First-principles data

AlIn<sub>3</sub>P<sub>3</sub>Sb (space group Pmm2, No. 25) by DFT-HSE06 → calculated minimum direct band gap 1.315 eV
orthorhombic perovskite MnLaO<sub>3</sub>, +0.8% (001) biaxial strain by DFT-r2SCAN → lattice parameter along the a axis 5.582 Å, unit-cell edge length b 7.902 Å, c-axis lattice parameter 5.498 Å, theoretical density 6.624 g/cc, average nearest-neighbor distance ⟨d<sub>NN</sub>⟩ 2.078 Å, minimum distance from La to its nearest neighbors 2.419 Å [experiment: MnLaO3 (Pnma): a = 5.748, b = 7.692, c = 5.535 Å (diffraction, on the paper's own axes); unstrained MnLaO3 (Pnma): density 6600 kg/m³ (298 K, from lattice constants)]
SiGe (space group P-3m1, No. 164) by DFT-r2SCAN → atomic volume 21.3 Å^3/atom
Ir<sub>2</sub>Ru (space group P-3m1, No. 164) by SevenNet-l3i5 (machine-learned potential) → atomic volume 14.3 Å^3/atom
Zr<sub>3</sub>HfO<sub>8</sub> (space group P-4m2, No. 115), biaxially strained by -4.5% in the (001) plane, cell otherwise fixed by AM05 → electron band mass 0.90 m0
MnP-type PtSi, -3.6% (001) biaxial strain by DFT-PBE (remark: doubtful: the k-mesh, or the interpolation on it, may be too coarse) → electronic DOS in a window of about ±0.2 eV centered on the Fermi energy 0.245 states/eV per atom
GaBaBO<sub>3</sub>F<sub>2</sub> (space group P-62c, No. 190), in the BaAlBO<sub>3</sub>F<sub>2</sub> lattice by PBEsol0 → calculated band-gap energy 7.98 eV
ST12 Ge by GFN1-xTB (tight binding) → stiffness matrix element C33 77.99 GPa, stiffness matrix element C44 38.81 GPa, ν<sub>VRH</sub> 0.234, hardness (Vickers, empirical estimate) 5.732 GPa, isotropic aggregate V<sub>P</sub> 4.502 km s⁻¹, transverse acoustic velocity v<sub>T</sub> in polycrystalline form 2.653 km s⁻¹ [experiment: Ge (Fd-3m): microindentation hardness 800 kgf/mm², or 7.85 GPa (single crystal); Ge (cubic, Fd-3m): longitudinal speed of sound 5.295 km/s (0 K), transverse speed of sound 3.2 km/s; Ge (diamond cubic, Fd-3m): Poisson's ratio 0.278 (125 to 375 K)]
Al<sub>5</sub>Ag<sub>3</sub> (space group P4/mmm, No. 123) by DFT (LDA) → calculated band-gap energy 0.00 eV
InC (space group P63mc), on the lattice of InN by SevenNet-0 (machine-learned potential) (remark: without LO-TO splitting) → top zone-centre optical mode 482 1/cm
RuZrSr<sub>2</sub>O<sub>6</sub> (space group I4/m, No. 87) by DFT-PBEsol → atomic volume 12.8 Å^3/atom
PbCO<sub>3</sub> (space group R3m, No. 160) by DFT-PBEsol → lowest ω<sub>opt</sub>(Γ) (< 0 if imaginary) 84.98 1/cm